First-principles data

[optB88-vdW] monoclinic ZrO2: volume = 11.9 Å^3/atom [experimental value: volume 11.73 Å³/atom (298 K, diffraction)]
[r2SCAN+D3] cubic double perovskite NbAlSr2O6: ΔHf = -3.35 eV/atom
[r2SCANh] Cd2SiO4 [#70]: calculated bandgap energy = 3.05 eV
[vdW-DF-cx] cubic EuF2: volume = 16.2 Å^3/atom [experimental value: volume 16.23 Å³/atom (diffraction)]
[r2SCAN+D4] ThCr2Si2-type Pd2BaAs2 [#139]: lattice parameter along the a axis = 4.493 Å, c-axis length = 10.413 Å [experimental value: a = 4.489, c = 10.322 Å (ThCr2Si2-type tetragonal, single crystal, 300 K, powder X-ray diffraction)]
[PBE0] rock-salt RbBr [Fm-3m] (remark: without LO-TO splitting): highest Γ-point phonon frequency = 80 cm⁻¹ [experimental value: RbBr (Fm-3m): highest zone-centre phonon 88 cm⁻¹ (film, far-infrared transmission)]
[DFT (LDA)] L21 GaNbNi2: volume = 12.6 Å^3/atom
[revPBE+D3] La2Zr2O7 [Fd-3m]: ΔHf = -3.47 eV/atom [experimental value: formation enthalpy -4102 kJ/mol (powder, 298 K, high-temperature oxide melt drop solution calorimetry)]